First-principles data

With hybrid DFT (HSE06), we obtain for beta-ZnC2O4 an average volume per atom of 11 Å^3/atom. Calculations on orthorhombic N3 Pa1 Ta1 [Cmcm] with DFT (r2SCAN) yield an average volume per atom of 12 Å^3/atom. With DFT (r2SCAN), we obtain for La2BrCl2 [C2/m] an average volume per atom of 32 Å^3/atom. Calculations on rhombohedral F1 Lu1 S1 [R-3m] with DFT (r2SCAN) yield an average volume per atom of 18 Å^3/atom. In experiments on it, the volume is 18.72 Å³/atom (diffraction). With hybrid DFT (HSE06), we obtain for tetragonal Ba1 N4 Ti1 W1 [I-4] an average volume per atom of 19 Å^3/atom. With DFT (r2SCAN), we obtain for hexagonal Cu2 Li2 Te3 Zn1 [P6_3mc] an average volume per atom of 21 Å^3/atom. With DFT (r2SCAN), we obtain for monoclinic Ag1 F3 [C2/c] an average volume per atom of 14 Å^3/atom. With DFT-PBE, we obtain for monoclinic Al2 Be2 O5 [C2/c] an average volume per atom of 8 Å^3/atom. With DFT (r2SCAN), we obtain for monoclinic Na2 S3 Sn1 [Cc] an average volume per atom of 27 Å^3/atom. With r2SCAN+rVV10, we obtain for tetragonal Li1 Pd1 Te1 [P4/nmm] an average volume per atom of 19 Å^3/atom. Calculations on orthorhombic Co2 Pt1 [Cmcm] with DFT-PBE yield an average volume per atom of 13 Å^3/atom. With r2SCAN+U, we obtain for tetragonal Fe1 I4 Li1 [P-42c] an average volume per atom of 41 Å^3/atom. With r2SCAN+U, we obtain for monoclinic Mn1 O3 Rh1 [C2] an average volume per atom of 10 Å^3/atom. Calculations on Ni4SnGe3 [Pm] with DFT (r2SCAN) yield an average volume per atom of 14 Å^3/atom. With DFT (r2SCAN), we obtain for monoclinic O6 Pb3 Rb1 [Cm] (nonmagnetic calculation) an average volume per atom of 21 Å^3/atom. Calculations on orthorhombic Bi1 I1 Se1 [Pnma] with rev-vdW-DF2 yield an average volume per atom of 33 Å^3/atom. In experiments on it, the volume is 32.34 Å³/atom (293 K, diffraction). With r2SCAN+rVV10, we obtain for hexagonal As1 Cu1 Na2 [P6_3/mmc] an average volume per atom of 19 Å^3/atom. Calculations on tetragonal Cl4 Cs1 Ga1 [I4_1/a] with r2SCAN+rVV10 yield an average volume per atom of 33 Å^3/atom. In experiments on Cl4 Cs1 Ga1 (Pnma), the volume is 32.73 Å³/atom (diffraction). With DFT (r2SCAN), we obtain for orthorhombic Pt1 Y2 [Pnma] an average volume per atom of 25 Å^3/atom. Calculations on trigonal Co1 O6 Sb2 [P-31m] with r2SCAN+U yield an average volume per atom of 12 Å^3/atom. In experiments on Co1 O6 Sb2 (P42/mnm), the volume is 11.14 Å³/atom (diffraction). Calculations on monoclinic Ag2 Fe1 Ge1 Se4 [Pc] with DFT (r2SCAN) yield an average volume per atom of 25 Å^3/atom. With DFT (r2SCAN), we obtain for monoclinic Cl1 Pt4 Sb2 Te2 [P2/m] an average volume per atom of 27 Å^3/atom. With r2SCAN+rVV10, we obtain for KThI4 [C2/c] an average volume per atom of 40 Å^3/atom. Calculations on rhombohedral Co2 Fe2 O11 Sr4 [R-3m] with DFT (r2SCAN) yield an average volume per atom of 13 Å^3/atom. With DFT (r2SCAN), we obtain for monoclinic Te2 V1 [C2/m] an average volume per atom of 28 Å^3/atom. As measured, it has a volume of 24.47 Å³/atom (diffraction). With DFT (r2SCAN), we obtain for tetragonal ordered Cs0.75K0.25Pb [P-4n2] an average volume per atom of 52 Å^3/atom. With r2SCAN+U, we obtain for monoclinic Ca5 Mn4 O10 [C2/m] an average volume per atom of 13 Å^3/atom. With r2SCAN+rVV10, we obtain for Mo8O23 [P2/c] (no spin) an average volume per atom of 14 Å^3/atom. Measurements on Mo8O23 (P2/c) find a volume of 14.21 Å³/atom (diffraction). With DFT-PBE, we obtain for cubic Mg13 Y3 [Im-3m] an average volume per atom of 25 Å^3/atom. With DFT (r2SCAN), we obtain for rhombohedral B6 C3 Ca1 Gd2 [R-3m] an average volume per atom of 12 Å^3/atom. With DFT (r2SCAN), we obtain for tetragonal Ir4 La1 P4 Y1 [P4mm] an average volume per atom of 17 Å^3/atom. Calculations on KCrTe2 [P-3m1] with r2SCAN+rVV10 yield an average volume per atom of 29 Å^3/atom.